- marcasite-type ruthenium diarsenide: DFT (PBEsol) (remark: without LO-TO splitting) highest-frequency Γ mode without LO–TO splitting 306 cm-1
- CaF2-type cobalt disilicide, under an applied pressure of 2 GPa: DFT (PBEsol) density of electronic states g(E) within roughly 0.2 eV on either side of the Fermi level 0.335 states/eV per atom, average Fermi velocity 7.576 10⁵ m/s, Drude ħω_p (rms average over x, y and z) 6.491 eV, mean ρ0 × λ over crystal directions 9.166 10⁻¹⁶ Ω m² [measured: CoSi2 (Fm-3m) at ambient pressure: plasma energy = 5.8 eV (optical)]
- B1 zirconium nitride: DFT (PBEsol) lattice constant a 4.552 Å, density ρ 7.409 g/cm³, average nearest-neighbor distance ⟨dNN⟩ 2.276 Å, d_min(Zr–first shell) 2.276 Å, longest Zr bond length in the first coordination shell 2.276 Å [measured: a = 4.576 Å (cubic, powder), density = 7.09 g/cm³ (cubic, 298 K)]
- Ag2O (P-3m1), on the lattice of Ti2O: DFT (PBEsol) average nearest-neighbor distance ⟨dNN⟩ 2.197 Å, mean distance between the silver site and the 3 closest atoms 2.197 Å
- L12 ScPd3 (Pm-3m): DFT (PBEsol) volume 15.3 Å³ per atom [measured: volume = 15.79 Å³/atom (diffraction)]
- boron nitride (BN) (F-43m), under uniaxial strain of +1.2% in the [110] direction: DFT (LDA) direction-averaged hole mass mh (harmonic mean) 0.575 m_0, strain energy 2.353 meV atom⁻¹, σ (uniaxial, tension positive) 10.81 GPa
- InGaN2 (P3m1): DFT (PBEsol) elastic constant C33 309.0 GPa, elastic constant C44 60.20 GPa, Poisson's ratio (Hill) 0.299, empirically predicted hardness HV 10.80 GPa, polycrystalline longitudinal sound velocity 6.151 km/s, shear sound speed (polycrystalline) 3.296 km/s
- In2AlP2Sb (I-4m2): DFT (PBEsol) effective mass of electrons 0.06 m_0